Calculated properties

We ran MACE-MPA-0 (machine-learned potential) on CoCuIn (P3m1, no. 156) and found that its elastic constant C44 is 32.78 GPa, its Poisson's ratio (Voigt–Reuss–Hill average) is 0.398, its longitudinal sound velocity vl (polycrystalline) is 4.116 km/s, its transverse sound velocity vt of the polycrystalline aggregate is 1.694 km/s and its elastic Debye temperature θD is 233.6 K.
We ran DFT-PBE on vanadium dioxide(B) (+1.6% equibiaxial strain in (001)) and found that its computed bandgap energy is 0.00 eV. Measurements on VO2 (C2/m) find a band gap of 0.6 eV (give or take 0.1, in a phase that strain holds, at an unstated temperature, by infrared spectroscopy and ellipsometry, on a twinned crystal).
When Al4Co (R-3m, no. 166) is calculated with SevenNet-0 (machine-learned potential) (remark: without LO-TO splitting), the ω_max(Γ) is 319 1/cm.
We ran DFT (LDA) on Co6FeMn (P4/mmm, no. 123) and found that its computed bandgap energy is 0.00 eV.
We ran DFT-PBEsol on TiO2 (titanium dioxide) (P3221, no. 154) (+2.4% equibiaxial strain in (11-20)) and found that its lattice strain perpendicular to the (11-20) planes is -3.129 %.
When LaPt5 (P6/mmm, no. 191) (ε_[1-100] = +1.6%, uniaxial) is calculated with DFT-PBEsol (remark: doubtful), the near-Fermi-level density of states (DOS, window half-width ≈ 0.2 eV) is 0.731 states/eV per atom.
We ran PBE+D3(BJ) on ordered In0.25Ga0.75Te (P3m1, no. 156) and found that its computed direct gap Eg,dir is 0.271 eV.
When Na4MnN2S (P4/mmm) (at 3 GPa) is calculated with DFT-r2SCAN, the unit-cell edge length a is 3.683 Å, the c-axis lattice parameter is 8.487 Å, the volumetric mass density is 2.986 g/cc, the ⟨dNN⟩ is 2.235 Å, the shortest Na–neighbor distance in the first coordination shell is 2.359 Å and the maximum first-shell Na–neighbour separation r_max is 2.435 Å.
When ordered InP0.5As0.5 (P-4m2, no. 115) (-1% equibiaxial strain in (001)) is calculated with DFT (LDA), the strain energy is 1.439 meV atom⁻¹ and the mean in-plane stress (negative in compression) is -0.894 GPa.
When CdO6Sn5 (Pmm2, no. 25) (-3% equibiaxial strain in (001)) is calculated with PBE+D3(BJ), the near-Fermi-level density of states (DOS, window half-width ≈ 0.4 eV) is 0.130 states/eV per atom, the strain energy is 16.48 meV atom⁻¹ and the mean in-plane stress (negative in compression) is -5.502 GPa.
We ran DFT-r2SCAN on W2Mo (Fmmm) and found that its lowest q = 0 optical phonon frequency ν_opt (minus sign if imaginary) is 121.8 1/cm.
When Ca4PSbO (I4mm) is calculated with DFT-PBE (remark: doubtful: it includes the strain energy of another functional's geometry), the heat of formation is -1.65 eV/atom.